Computed values

intermetallic LiTaIrIn (No. 216) was studied in PET-OMat-S (machine-learned potential), where its wavenumber of the lowest-lying optical phonon at the Brillouin zone centre (negative if imaginary) equals 143.8 1/cm, its mean κ_lat (T = 300 K) equals 10.65 W m-1 K-1 and its mean κ_lat of the monoisotopic crystal at T = 300 K equals 10.71 W m-1 K-1. Experimentally, Y3GaO6 (Cmc21) at ambient pressure has a band gap of 5.49 eV (powder, UV-visible absorption). Within DFT-HSE06, the yttrium gallium oxide Y₃GaO₆ (No. 36) (at 8 GPa) is found to have a calculated smallest valence-to-conduction band gap at the same k-point of 5.813 eV. CaCd7O8 (P3m1) was studied in vdW-DF2 (remark: doubtful: the gap is so narrow that the bands may be inverted), where its hole effective mass (harmonic mean over directions) equals 0.261 m_e. Within WC, epsilon-iron is found to have a wavenumber of the lowest-lying optical phonon at the Brillouin zone centre (negative if imaginary) of 242.3 1/cm. Within DFT-HSE06, V2WRu (Fm-3m) (at 3 GPa) is found to have a V/N of 13.5 Å^3/atom. Within DFT-r2SCAN, the cobalt aluminum germanide Co₂AlGe₂ (No. 164) ((0001) in-plane biaxial strain of +1%) is found to have an a-axis lattice constant of 4.063 angstrom, a length of lattice vector c of 4.696 angstrom, a calculated density of 7.177 g/cm³, an average nearest-neighbor distance of 2.366 angstrom, a minimum distance from Ge to its nearest neighbors of 2.344 angstrom and a first-shell Ge bond distance (max.) of 2.849 angstrom. Within DFT (LDA), In₂BiSbSe₄ (No. 10) is found to have a wavenumber of the lowest-lying optical phonon at the Brillouin zone centre (negative if imaginary) of 46.40 1/cm. AgIn4AlSe8 (P-42m) was studied in MS2 (remark: doubtful: it includes the strain energy of another functional's geometry), where its E_f equals -0.56 eV/atom. Within r²SCAN+D4, indium nitride (No. 216) (uniaxially strained by -1.2% along [111]) is found to have a strain energy Es of 1.506 meV per atom and a uniaxial stress (+ tensile, − compressive) of -2.500 GPa. the rubidium vanadium nitride RbVN₂ (No. 227) was studied in vdW-DF3-opt2, where its V/N equals 17.6 Å^3/atom. Within vdW-DF-cx, the yttrium hafnium zirconium phosphide Y₃HfZr₂P₆ (No. 12) (remark: doubtful: it includes the strain energy of another functional's geometry) is found to have a ΔE_mix vs. R3̄m YHfP₂ and R3̄m YZrP₂ of -0.27 meV per atom. Cu2ZnSiS2Te2 (C2) (-0.75% biaxial strain in the (001) plane) was studied in DFT-HSE06, where its a-axis lattice constant equals 12.39 angstrom, its b equals 5.585 angstrom, its length of lattice vector c equals 5.636 angstrom, its calculated density equals 5.077 g/cm³, its average nearest-neighbor distance equals 2.319 angstrom and its minimum distance from Si to its nearest neighbors equals 2.164 angstrom. Ag2HgSiS4 (Pmn21) was studied in DFT-r2SCAN, where its V/N equals 22.4 Å^3/atom. Within MS1, Sc2ZnGeO6 (R-3) is found to have a calculated smallest valence-to-conduction band gap at the same k-point of 4.090 eV. Ga₄AlN₂As₃ (No. 160) (at the lattice parameters of Ga₄AlN₂P₃) was studied in DFT-HSE06, where its calculated E_gap equals 0.00 eV. Within DFT-r2SCAN, scandium tantalate (No. 141) is found to have an electron effective mass of 1.08 m_e.